First-principles data

With r2SCAN+rVV10, we obtain for Ta$_4$Se$_2$S$_5$ in R3 (remark: with most of the surface rearranged) an area-averaged γ of the equilibrium crystal shape (ECS) of 0.99 J/m^2, a dominant facet family's share of the equilibrium crystal shape (ECS) area of 30 %, a flatness of the equilibrium crystal shape of 1.78, a degree of elongation of the equilibrium particle shape of 1, a Wulff crystal sphericity of 0.90 and a 5 nm particle formation energy of -1.023 eV per atom.

With r2SCAN+rVV10, we obtain for VMnSn2Sb2 in F222 a shear modulus μ of 48 GPa and a Young's modulus (Y) of 118 GPa.

With r2SCAN, we obtain for BeCN2 in Pbcm a cell volume per atom of 9.3 A^3/atom.

Calculations on Sr4Zr2TiO8Se2 in Pc with r2SCAN yield a formation energy from the elements of -3.21 eV per atom.

With rev-vdW-DF2, we obtain for RhBi$_3$ in Pnma a formation energy from the elements of -0.12 eV per atom.

Calculations on NaCaPO4 in Pnma with an estimate of Ce³⁺'s light (PBEsol ΔSCF and a learned potential's force constants) yield an estimated ΔE$_{Stokes}$(Ce³⁺) of 0.36 eV and an estimated FWHM of each of the two Ce³⁺ emission bands at room temperature of 240 meV.

With r2SCAN, we obtain for V$_{13}$In$_2$ in P4/mmm a shear modulus μ of 46 GPa and a Young's modulus (Y) of 121 GPa.

With r2SCAN, we obtain for CuAlSiSe4 in I-4 a magnetization M of 0.00 μB per atom.

Calculations on a (010) slab of CaTi$_3$VSiN$_3$ in Cmcm with r2SCAN yield an E$_{surf}$ of 0.52 J/m^2.

Calculations on a (131) slab of Pb$_6$S$_5$ in C2/m with r2SCAN+rVV10 yield an E$_{vac}$ − E$_{VBM}$ of 3.67 eV.

With r2SCAN, we obtain for CaAs$_2$O$_6$ in P6$_3$/mcm a ρ$_{calc}$ of 4.57 g/cc, an energy relative to the most stable decomposition products of 6 meV per atom and an E$_{coh}$ of 4.69 eV per atom.

Calculations on InTe in P63/mmc with r2SCAN+rVV10 yield a shear modulus μ of 13 GPa and a Young's modulus (Y) of 33 GPa.